Computed values

r2SCAN+rVV10 run on SrCaNi2Al6 (space group Amm2) finished: E_f = -0.36 eV atom⁻¹
rVV10 run on C16H48Ge4Al2P2 (space group P-1) finished: volume = 9.9 Å³ per atom
TM run on Pb2Cr3As2O2 (space group I-4m2), -2% biaxial strain in the (001) plane finished: DOS within ~0.2 eV of E_F = 0.582 states/eV per atom, spin polarisation in the vicinity of the Fermi level = 47.52 %, maximum site-projected spin moment = 3.130 Bohr magnetons
r²SCAN run on Au2SiSe3 (space group Cc) finished: min. optical phonon freq. at Γ (imag. as negative) = 32.57 1/cm
r²SCAN run on Cs2LiScCl6 (space group Fm-3m) (remark: doubtful) finished: hole effective mass (harmonic mean over directions) = 1.527 m_e
LDA run on WHfS2Te2 (space group P-3m1), on the lattice of WMoS2Te2 finished: DOS within ~0.4 eV of E_F = 0.500 states/eV per atom
PET-OMat-S (machine-learned potential) run on IrCo4 (space group I4/m) finished: K_0 = 136 GPa
PET-MAD-S 1.6 (machine-learned potential) run on Ca2AsI (space group P3m1) finished: volume = 34.4 Å³ per atom; vs experiment: Ca2AsI (R-3m): volume 31.10 Å³/atom (diffraction)
r²SCAN run on ScIrPdB2 (space group I-4m2) finished: E_f = -0.62 eV atom⁻¹
HSEsol run on In3Ga3AsP5 (space group Pm) finished: calculated bandgap = 1.64 eV
vdW-DF2 run on LaCuCdAs2 (space group P3m1) finished: volume = 26.5 Å³ per atom
SOGGA run on Rh4CuZnGa2 (space group P4/mmm), P4/mmm order with 33% unlike pairs finished: DOS within ~0.4 eV of E_F = 0.683 states/eV per atom